DFT results

Within r2SCAN meta-GGA, Pb3SnS2Se2 [Pmmm, no. 47] (remark: doubtful: the gap is so narrow that the bands may be crossed or inverted) is found to have a theoretical smallest direct gap of 0.075 eV.
Pd5IrGeSi2 [Amm2, no. 38] (biaxial ε∥ = -3%, (010) plane) was studied in r2SCAN meta-GGA, where its theoretical band gap equals 0.00 eV.
Within DFT (PBE), MgCd2SSe2 [Imm2] is found to have a lattice constant a of 4.260 Å, a lattice constant b of 12.80 Å, a lattice constant c of 6.003 Å, a density of 4.456 g/cm³, a mean distance to the nearest neighbour of 2.553 Å and a shortest distance from Se to its first shell of neighbours of 2.595 Å.
ordered InAs0.5Sb0.5 [P-4m2, no. 115] (at 3 GPa) was studied in RPBE, where its theoretical band gap equals 0.00 eV. Measurements on InAs0.5Sb0.5 (alloy, zinc blende, F-43m) find a band gap of 0.11 eV (film, 5 K, magneto-infrared transmission).